DFT results

compound	space group	system	functional	remark	result	observed
potassium sulphide	Fm3̄m	-	mBJ	-	electron effective mass 0.50 m_e	-
B2 RuAl	Pm-3m	-3% biaxial strain in the (001) plane	WC	-	average DOS within approximately ±0.2 eV of the Fermi level 0.728 states/eV per atom; mean carrier speed at the Fermi energy 5.861 10⁵ m/s; Drude plasma energy ħω_p averaged over directions 8.089 eV; basal-plane Drude plasma energy ħω_p 8.074 eV; intraband plasma energy for polarisation parallel to the c axis 8.119 eV; orientation-averaged ρλ product 5.422 10⁻¹⁶ Ω m²	-
Nb₂CSi	P6̄m2	-	r2SCAN meta-GGA	-	E_f -0.4 eV atom⁻¹	-
cubic perovskite cesium cadmium fluoride	-	-	revPBE	-	electron effective mass 0.43 m_e	-
B3 zinc(II) oxide	-	under uniaxial strain of +2.4% in the [110] direction	MACE-MPA-0 (machine-learned potential)	-	total energy per atom referenced to zero strain 2.470 meV per atom; σ (uniaxial, tension positive) 2.626 GPa	-
NbTaHfN₃	I4mm	-	DFT (PBEsol)	-	B_0 311 GPa	-
rock-salt barium selenide	-	+1% isotropic strain within the (001) plane	SCAN	-	calculated min. direct gap 2.560 eV	unstrained BaSe (NaCl structure, Fm-3m): smallest direct gap = 3.66 eV (2 K, at X)
YScN₂	R3m	constrained to the ScInN₂ lattice	DFT (PBEsol)	without LO-TO splitting	highest-frequency Γ mode without LO–TO splitting 653 cm-1	-
rock-salt calcium selenide	Fm3̄m	under uniaxial strain of +3% in the [001] direction	MACE-MPA-0+D3(BJ) (machine-learned potential)	-	total energy per atom referenced to zero strain 7.375 meV per atom; σ (uniaxial, tension positive) 2.907 GPa	-
ScAlN2	P4/mmm	+2.4% uniaxial strain along [110]	PET-MAD-S 1.6 (machine-learned potential)	-	total energy per atom referenced to zero strain 5.848 meV per atom; σ (uniaxial, tension positive) 7.474 GPa	-
CaCN2	R-3m	at 6 GPa	DFT (PBEsol)	-	average volume per atom 13 Å^3/atom	CaCN2 (R-3m) at ambient pressure: volume = 14.54 Å³/atom (diffraction)
Sn₄Ni₄Ti₃Zr	P4̄3m	-	DFT (PBEsol)	-	B_0 136 GPa	-
Mg₂ZnN₂	P3̄m1	-	PET-OMat-S (machine-learned potential)	-	average volume per atom 12 Å^3/atom	-
Cd2SSe	P-4m2	-1.6% biaxial strain in the (001) plane	DFT (PBEsol)	-	polycrystalline longitudinal sound velocity 3.877 km/s; transverse elastic wave velocity in the polycrystal 1.721 km/s; Debye temperature derived from elastic moduli 194.6 K	-
Al₂GaScN₄	I4̄	-	DFT (PBEsol)	-	static ε_r 10	-
NbHfN₂	P6̄m2	-	DFT-LDA	-	B_0 327 GPa	-